beta-TeO3: calculated and measured properties

Density: calculated: GGA-PBE 5.988 g/cm³; r²SCAN 6.32 g/cm³; r²SCAN+D4 6.4 g/cm³; r²SCAN+rVV10 6.42 g/cm³; HSE06 6.32 g/cm³; GGA-PBEsol 6.241 g/cm³; rev-vdW-DF2 6.21 g/cm³; SCAN 6.35 g/cm³; r²SCAN+U 6.32 g/cm³; r²SCANh 6.41 g/cm³ | expt.: 5.07 g/cm³; 5.08 g/cm³ (288 to 298 K); 5.1 g/cm³
Formation energy: calculated: r²SCANh -0.917 eV/atom; GGA-PBE -0.75 eV/atom; r²SCAN+rVV10 -1.014 eV/atom; WC -0.932 eV/atom; GGA-PBEsol -0.884 eV/atom; MACE-MPA-0 (machine-learned potential) -1.009 eV/atom; RPA@r²SCAN -0.965 eV/atom; the RPA on formation and cohesion (on PBEsol's orbitals) -0.91 eV/atom; r²SCAN -0.932 eV/atom; rev-vdW-DF2 -0.898 eV/atom; r²SCAN+U -1.043 eV/atom; SCAN -0.949 eV/atom; HSE06 -0.778 eV/atom; the RPA on formation and cohesion (on r²SCAN's orbitals) -0.97 eV/atom | expt.: -83.6 kcal/mol, or -0.906 eV/atom (formation enthalpy); -348 kJ/mol, or -0.902 eV/atom (formation enthalpy, 298 K); -352 kJ/mol, or -0.911 eV/atom (formation enthalpy)
Volume: calculated: MS-B86bl 12.09 Å³/atom; HSE12 11.42 Å³/atom; rMS-RPBEl 12.18 Å³/atom; GGA-PBE 12.17 Å³/atom; r²SCAN+U 11.54 Å³/atom; PET-OMat-S (machine-learned potential) 12.16 Å³/atom; HSE06 11.54 Å³/atom; OFR2 11.56 Å³/atom; PBE+D3(BJ) 12.29 Å³/atom; r²SCAN+D3(BJ) 11.38 Å³/atom; LDA 11.09 Å³/atom; GGA-PBEsol 11.69 Å³/atom; r²SCAN 11.54 Å³/atom; SCAN 11.48 Å³/atom | expt.: 11.35 Å³/atom (diffraction); 11.27 Å³/atom (diffraction)
Lattice constant c: calculated: HSE06 13.01 Å; GGA-PBEsol 13.13 Å; r²SCAN 13.06 Å; GGA-PBE 13.23 Å | expt.: 13.02 Å (powder X-ray diffraction); 13.022 Å (diffraction); 13.03 Å (powder X-ray diffraction)